Calculated properties

- Ca2MgNBi (P4/mmm): PET-OMat-S (machine-learned potential) (remark: without LO-TO splitting) highest zone-center phonon 398 cm⁻¹
- Ga2AlP2As (P-3m1), on the lattice of In2AlP2As: PBEsol (remark: without LO-TO splitting) highest zone-center phonon 224 cm⁻¹
- Ag2ThBr6 (P-31m): r2SCAN+D3(BJ) (remark: without LO-TO splitting) highest zone-center phonon 181 cm⁻¹
- NbAuLi (Cmme): r2SCAN (remark: without LO-TO splitting) highest zone-center phonon 350 cm⁻¹
- BeZnSnSiP4 (I-4), on the lattice of BeCdSnSiP4: PBEsol (remark: without LO-TO splitting) highest zone-center phonon 497 cm⁻¹
- NaBiS2 (R-3m): r2SCAN+D4 (remark: without LO-TO splitting) highest zone-center phonon 342 cm⁻¹
- Sc2ZnAl3 (P63/mmc): HSE06 (remark: without LO-TO splitting) highest zone-center phonon 436 cm⁻¹
- SrMn2NAs (Cmcm): r2SCAN (remark: without LO-TO splitting) highest zone-center phonon 709 cm⁻¹
- zinc-blende BeSe (F-43m), at 5 GPa: PBEsol+D3(BJ) (remark: without LO-TO splitting) highest zone-center phonon 571 cm⁻¹; vs measured: BeSe (F-43m): highest zone-centre phonon 501 cm⁻¹ (film, Raman scattering)
- Pt4Au (I4/m): EAM (force field) (remark: without LO-TO splitting) highest zone-center phonon 138 cm⁻¹
- Sc2N (P63mc), +2.4% biaxial strain in the (11-20) plane: r2SCAN (remark: without LO-TO splitting) highest zone-center phonon 455 cm⁻¹
- HfZrTiO6 (P3m1): r2SCAN+D3(BJ) (remark: without LO-TO splitting) highest zone-center phonon 596 cm⁻¹
- CsNbCl6 (R-3), at 6 GPa: PBEsol (remark: without LO-TO splitting) highest zone-center phonon 387 cm⁻¹
- Cd2HgS2Se (P1): r2SCAN (remark: without LO-TO splitting) highest zone-center phonon 327 cm⁻¹
- gamma-MoC (P-6m2): LDA (remark: without LO-TO splitting) highest zone-center phonon 626 cm⁻¹
- MgFePt2 (P4/mmm), -0.5% biaxial strain in the (001) plane: r2SCAN (remark: without LO-TO splitting) highest zone-center phonon 306 cm⁻¹
- NbRuIrCo (Pmmm), at 3 GPa: HISS (remark: without LO-TO splitting) highest zone-center phonon 249 cm⁻¹
- InGa5P5Sb (P3m1), -1.2% biaxial strain in the (0001) plane: SevenNet-0 (machine-learned potential) (remark: without LO-TO splitting) highest zone-center phonon 337 cm⁻¹
- In5P4As (I-4): r2SCAN (remark: without LO-TO splitting) highest zone-center phonon 338 cm⁻¹
- YPd4CuGa2 (P4/mmm): PBEsol (remark: without LO-TO splitting) highest zone-center phonon 221 cm⁻¹
- Ti3MoCuNi (I4/mmm), +2% biaxial strain in the (110) plane: r2SCAN (remark: without LO-TO splitting) highest zone-center phonon 275 cm⁻¹
- Ca2ZnAsSb (Cmc21): r2SCAN (remark: without LO-TO splitting) highest zone-center phonon 237 cm⁻¹
- L12 TaRh3, +2.25% shear strain between [110] and [001]: r2SCAN (remark: without LO-TO splitting) highest zone-center phonon 239 cm⁻¹
- Mg2TiO4 (P-3m1): r2SCAN (remark: without LO-TO splitting) highest zone-center phonon 772 cm⁻¹; vs measured: Mg2TiO4 (alloy, Fd-3m): highest zone-centre phonon 728 cm⁻¹ (Raman spectroscopy)
- AgCd2GaTe4 (I-42m): HSE06 (remark: without LO-TO splitting) highest zone-center phonon 197 cm⁻¹
- CaAl2P2 (R-3m): PBEsol (remark: without LO-TO splitting) highest zone-center phonon 439 cm⁻¹
- CdMg3STe3 (R3m): PET-MAD-S 1.6 (machine-learned potential) (remark: without LO-TO splitting) highest zone-center phonon 301 cm⁻¹
- Mg2SeTe (P3m1): PBEsol (remark: without LO-TO splitting) highest zone-center phonon 292 cm⁻¹
- Sc2GaAl2N5 (R3m): r2SCAN (remark: without LO-TO splitting) highest zone-center phonon 755 cm⁻¹
- In7Zn2 (P-31m), on the lattice of In7Pb2: HSE06 (remark: without LO-TO splitting) highest zone-center phonon 91 cm⁻¹
- BaYAgSe3 (Cmcm): PBEsol (remark: without LO-TO splitting) highest zone-center phonon 193 cm⁻¹
- PdNi3Si2 (P4mm): PBEsol (remark: without LO-TO splitting) highest zone-center phonon 471 cm⁻¹